First-principles data

According to PBE+D3(BJ), antimony selenoiodide in Pnma (+1% uniaxial strain along [100], other dimensions held) (remark: doubtful) has a reciprocal of the direction-averaged inverse hole effective mass of 0.643 m_e.
According to GGA-PBEsol, delafossite CuAlO2 in R-3m (-1.6% biaxial strain in the (0001) plane) (remark: doubtful) has a reciprocal of the direction-averaged inverse hole effective mass of 1.856 m_e. In the lab, unstrained CuAlO2 (delafossite 3R, R-3m) shows a hole mass of 0.6 m_e (single crystal, in the basal plane, 300 K, ARPES).
According to DFT-LDA, NaAgCl$_2$ in P3m1 has a reciprocal of the direction-averaged inverse hole effective mass of 1.220 m_e.
At the GFN1-xTB (tight binding) level, ZrTi$_3$O$_8$ in Cm (at 20 GPa) shows a reciprocal of the direction-averaged inverse hole effective mass of 0.925 m_e.
At the GGA-PBE level, Ba$_3$SrTi$_2$O$_8$ in Amm2 (on the lattice of Ba3SrZr2O8) shows a reciprocal of the direction-averaged inverse hole effective mass of 2.453 m_e.
According to PBE+D3(BJ), ZrPtS$_2$Se$_2$ in P2/m has a reciprocal of the direction-averaged inverse hole effective mass of 0.483 m_e.
At the GGA-PBE level, Ge$_7$Si$_3$ in R3m shows a reciprocal of the direction-averaged inverse hole effective mass of 0.069 m_e.
At the GGA-PBEsol level, a two-dimensional structure of W$_2$MoS$_6$ shows a reciprocal of the direction-averaged inverse hole effective mass of 0.457 m_e.
According to mBJ, In$_4$SiO$_8$ in C2/m (at 1.5 GPa) (remark: doubtful) has a reciprocal of the direction-averaged inverse hole effective mass of 6.088 m_e.
According to DFT-LDA, Sc$_2$YAlN$_4$ in Cm (remark: doubtful: the gap is so narrow that the bands may be inverted) has a reciprocal of the direction-averaged inverse hole effective mass of 0.476 m_e.
At the r²SCAN level, CsNbO3 in R3m (remark: doubtful) shows a reciprocal of the direction-averaged inverse hole effective mass of 2.404 m_e.
At the GFN1-xTB (tight binding) level, β-silicon nitride in P6$_3$/m (-1.5% uniaxial strain along [0001]) shows a reciprocal of the direction-averaged inverse hole effective mass of 1.740 m_e, a total energy per atom referenced to zero strain of 2.640 meV per atom and a uniaxial stress (tension positive) of -5.004 GPa.
According to GGA-PBE, Na$_2$TaNbO$_6$ in R3 (+2% biaxial strain in the (0001) plane, other dimensions held) (remark: doubtful) has a reciprocal of the direction-averaged inverse hole effective mass of 2.516 m_e.
At the PBE+D3(BJ) level, a two-dimensional structure of indium monoselenide (+3% biaxial strain in its plane) (remark: doubtful) shows a reciprocal of the direction-averaged inverse hole effective mass of 3.160 m_e.
At the DFT-LDA level, CdSSe$_4$ in Pmn2$_1$ (-1.6% uniaxial strain along [100]) shows a reciprocal of the direction-averaged inverse hole effective mass of 0.416 m_e.
According to GGA-PBE, Mg2LaNbO6 in C2/m (remark: doubtful) has a reciprocal of the direction-averaged inverse hole effective mass of 1.849 m_e.
At the GGA-PBEsol level, Ge$_2$SiN$_4$ in Cc (-2% uniaxial strain along [010]) (remark: doubtful) shows a reciprocal of the direction-averaged inverse hole effective mass of 1.337 m_e.
At the GGA-PBEsol level, ilmenite CdSnO3 in R-3 (+4.5% biaxial strain in the (11-20) plane, other dimensions held) (remark: doubtful) shows a reciprocal of the direction-averaged inverse hole effective mass of 2.439 m_e and a total energy per atom referenced to zero strain of 43.80 meV per atom.
According to GFN1-xTB (tight binding), SnSi$_7$C$_8$ in Cm has a reciprocal of the direction-averaged inverse hole effective mass of 1.154 m_e.
At the r²SCAN level, cesium lead iodide in Pm-3m shows a reciprocal of the direction-averaged inverse hole effective mass of 0.152 m_e.
At the GGA-PBEsol level, ScBa$_2$TaO$_6$ in Pmm2 (remark: doubtful) shows a reciprocal of the direction-averaged inverse hole effective mass of 1.635 m_e.
According to revPBE, gallium phosphide (-1% biaxial strain in the (110) plane) has a reciprocal of the direction-averaged inverse hole effective mass of 0.227 m_e. Experiment gives unstrained GaP (F-43m) a hole mass of 0.67 m_e (300 K).
According to r²SCAN, RbAgO in P4/nmm (on the lattice of RbKO) (remark: doubtful) has a reciprocal of the direction-averaged inverse hole effective mass of 2.277 m_e.
At the r²SCAN level, lanthanum tantalate in P2$_1$/c shows a reciprocal of the direction-averaged inverse hole effective mass of 2.100 m_e.